- ScTlSe₂ (space group No. 166), -3.6% [0001] uniaxial strain: PBEsol unit-cell edge length a 3.948 Å, unit-cell parameter c 21.94 Å, density ρ 6.851 g cm⁻³, average nearest-neighbor distance 2.822 Å, shortest Tl–X distance (X in the first shell) 3.164 Å, distance from Tl to its farthest first-shell neighbor 3.164 Å; vs experiment: unstrained ScTlSe2 (R-3m): a = 3.937, c = 23.194 Å (powder)
- Nb7Mo (space group Pm-3): GFN1-xTB (tight binding) mean atomic volume 20 Å³ per atom
- zinc-blende SnC: rSCAN calculated Eg^dir 0.984 eV
- Sn₆SSe₂Te₃ (space group No. 5): PET-OMAD-S (machine-learned potential) ΔEf -0.4 eV atom⁻¹
- Cu2InAlO4 (space group C2/m): SevenNet-0+D3(BJ) (machine-learned potential) mean atomic volume 12 Å³ per atom
- wurtzite InN (space group P63mc): PBE+D3(BJ) mean atomic volume 16 Å³ per atom; vs experiment: volume = 15.39 Å³/atom (diffraction)
- Al3V2As3 (space group R32), spins ferromagnetic: PBEsol unit-cell edge length a 6.843 Å, unit-cell parameter c 9.058 Å, density ρ 5.528 g cm⁻³, average nearest-neighbor distance 2.543 Å
- ordered Ge₀.₉Si₀.₁ (space group No. 160): PBE (remark: without LO-TO splitting) ω_max(Γ) 375 cm-1